First-principles data

1. monoclinic Bi2SrO4 (space group C2/m, no. 12): rVV10 mean atomic volume 18.5 Å³/atom
2. rhombohedral NaGeAs (space group R3m, no. 160): optB88-vdW mean atomic volume 23.7 Å³/atom
3. trigonal W2Nb2CN3 (space group P3m1, no. 156): DFT-PBEsol mean atomic volume 10.4 Å³/atom
4. tetragonal In2ZnSe4 (space group P-42m, no. 111), +2% equibiaxial strain in (001): PET-OMat-S (machine-learned potential) mean atomic volume 28.8 Å³/atom [experiment: unstrained In2ZnSe4 (I-4): volume = 26.60 Å³/atom (diffraction)]
5. orthorhombic FeReB2 (space group Amm2, no. 38): DFT (r2SCAN) mean atomic volume 9.1 Å³/atom
6. Cd3Zn2S4Te (space group Imm2): SevenNet-l3i5 (machine-learned potential) mean atomic volume 25.2 Å³/atom
7. monoclinic InCoSi (space group P21/m, no. 11): HISS mean atomic volume 14.9 Å³/atom
8. cubic CuPd2Zn (space group Fm-3m, no. 225), +1.6% equibiaxial strain in (110): DFT (r2SCAN) mean atomic volume 13.8 Å³/atom